Computed values

Within GGA-PBEsol, tetragonal IrAgCuAl9 in P4mm is found to have a lattice constant a of 3.931 Å, a lattice constant c of 11.77 Å, a density of 5.538 g/cm³, a mean distance to the nearest neighbour of 2.734 Å, a shortest distance from Ag to its first shell of neighbours of 2.780 Å and a longest distance from Ag to its first shell of neighbours of 2.891 Å.
orthorhombic RuAsP in Pmn21 was studied in PBE0, where its calculated smallest direct gap equals 2.270 eV.
trigonal RuCu2Co3 in P3m1 was studied in MACE-MPA-0 (machine-learned potential), where its volume equals 11.9 Å³ per atom.
TlCrTe2 in P4/mmm was studied in GGA-PBE, where its density of states within about 0.2 eV of the Fermi level equals 0.458 states/eV per atom, its mean Fermi velocity equals 6.580 10⁵ m/s, its spin polarisation near the Fermi level equals 25.15 % and its largest spin moment on one atom equals 3.670 μB.
Within PET-MAD-S 1.6 (machine-learned potential), monoclinic InBNSb in Cm is found to have a lowest optical phonon at the zone centre (negative if imaginary) of 22.20 cm⁻¹.
trigonal YGa2N3 in P-3m1 was studied in r2SCAN+rVV10, where its electron effective mass equals 0.31 electron masses.
rhombohedral CaCdC2O6 in R-3 (+1% biaxial strain in the (10-10) plane) was studied in GGA-PBEsol, where its energy relative to the unstrained cell equals 0.659 meV/atom and its mean in-plane stress, positive in tension equals 1.145 GPa.
Within MACE-MPA-0 (machine-learned potential), orthorhombic PbSi2CGe2 in Imm2 is found to have a bulk modulus of 42 GPa.
Within BLYP, rhombohedral TiYSc2O6 in R32 (remark: doubtful: it includes the strain energy of another functional's geometry) is found to have a formation energy of -3.40 eV per atom.
Within PET-OMat-S (machine-learned potential), hexagonal ordered Ta0.4Nb0.6N in P-6m2 (+1.6% biaxial strain in the (0001) plane) is found to have an energy relative to the unstrained cell of 12.35 meV/atom and a mean in-plane stress, positive in tension of 10.84 GPa.
Within GGA-PBE, monoclinic Co5AgCu2 in Pm is found to have a formation energy of 0.24 eV per atom.
Within LAK, monoclinic SnPbSi in C2/m (on the lattice of SnGeSi) is found to have a density of states within about 0.2 eV of the Fermi level of 0.511 states/eV per atom.
Within GGA-PBEsol, cubic BaTiO3 in Pm-3m (on the lattice of SrTiO3) (remark: without LO-TO splitting) is found to have a highest zone-center phonon of 516 cm⁻¹. In the lab, unstrained BaTiO3 (P4mm) shows a highest zone-centre phonon of 519 cm⁻¹ (polycrystal, Raman).
Within MACE-MPA-0+D3(BJ) (machine-learned potential), 4H-SiC in P63mc is found to have an energy relative to the R3m structure of 2.21 meV/atom.
Within r²SCAN, rhombohedral GeC in R-3m is found to have a calculated band gap of 0.68 eV.
Within PET-MAD-S 1.6 (machine-learned potential), trigonal HfSi3C2Ge2 in P3m1 is found to have a lowest optical phonon at the zone centre (negative if imaginary) of 53.27 cm⁻¹.
Within PET-MAD-S 1.6 (machine-learned potential), orthorhombic Au3Pb in Pmmn (remark: without LO-TO splitting) is found to have a highest zone-center phonon of 133 cm⁻¹.
cubic WO3 in Pm-3m (+2% biaxial strain in the (001) plane) was studied in GW (G0W0@PBE), where its calculated band gap equals 0.69 eV. In experiments on unstrained WO3 (P21/c), the band gap is 2.8 eV (approximate).
AlN was studied in PET-OMat-S+D3(BJ) (machine-learned potential), where its formation energy equals -1.56 eV per atom. As measured, AlN (P63mc) has a formation enthalpy of -318 kJ/mol (298.15 K).
Within PET-OMat-S (machine-learned potential), orthorhombic Ti3Cu3Ga2B in Amm2 is found to have a bulk modulus of 119 GPa.
Within LDA, Pb2NI in R-3m (remark: without LO-TO splitting) is found to have a highest zone-center phonon of 291 cm⁻¹.
monoclinic Cs2HfS3 in P21/m (-0.75% uniaxial strain along [001]) was studied in GLLB-SC, where its electron effective mass equals 0.83 electron masses.
CoPt in Pm-3m was studied in GGA-PBE (remark: doubtful), where its mean Fermi velocity equals 2.472 10⁵ m/s.
Within PW91, a two-dimensional (2D) nanosheet of AgBiCl4 is found to have an electron affinity of 4.68 eV.
trigonal CaMg2Bi2 in P-3m1 was studied in r²SCAN (remark: doubtful), where its electron effective mass equals 0.30 electron masses.
Within GGA-PBEsol, AgFeO2 in R-3m is found to have a volume of 10.8 Å³ per atom. In experiments on it, the volume is 12.39 Å³/atom (diffraction).
tetragonal Ba3SnTi2O9 in P4/mmm (at 16 GPa) was studied in HSE, where its calculated smallest direct gap equals 3.525 eV.
orthorhombic CsRbIn2BrCl5 in Imm2 was studied in GGA-PBEsol, where its formation energy equals -1.45 eV per atom.
Within LDA, trigonal NbV3S4Se4 in P3m1 (remark: doubtful: it includes the strain energy of another functional's geometry) is found to have a formation energy of -0.91 eV per atom.
Co2RuAl in Fm-3m (on the lattice of Co2FeAl) was studied in GGA-PBE, where its magnetic moment equals 1.00 μB per atom.
PdPtTe2 in P-3m1 was studied in r²SCAN, where its density of states within about 0.2 eV of the Fermi level equals 0.485 states/eV per atom.
Within PW91, hexagonal Sc2GaAlO6 in P-6m2 (-3.6% biaxial strain in the (0001) plane, other dimensions held) is found to have an electron effective mass of 0.60 electron masses.